Benchmark for Tl2Ba4Cu2HgO10 (I4/mmm)

Volume: measured: 16.53 Å³/atom (diffraction) | calculated: r²SCAN 16.93 Å³/atom; r2SCAN+U 17 Å³/atom